Crystal	Symmetry	System	measured	Theory	Computed band-gap energy [eV]
SnSiGe2	R3m	(11-20) surface, 6.2 Å film, hydrogen-capped	-	DFT (PBEsol)	1.2
ordered Hf$_{0.5}$Zr$_{0.5}$Cl$_{4}$	P2, #3	-	-	HSE06@PBE	5.2
SnBiAuPt	P3m1, #156	-	-	r2SCAN meta-GGA	0.0
NiPtGe$_{2}$(010) surface	P2$_{1}$/c, #14	film thickness 5.9 Å	-	DFT (PBE)	0.0
ordered Hg$_{0.5}$Zn$_{0.5}$S(11-20) surface	P3m1, #156	film thickness 5.9 Å	-	HSE06@PBE	2.8
WMoS4	Cm	sheet, 1 layer	WMoS4 (alloy, P63/mmc): band gap 2.2 eV (1 layer, 300 K, scanning tunnelling spectroscopy)	HSE06@PBE	2.3
CdGa4As4S	R3m	-	-	DFT (PBEsol)	0.4
PtCoGeSi(010) surface	Pmc2$_{1}$, #26	film thickness 18.1 Å	-	DFT (PBEsol)	0.0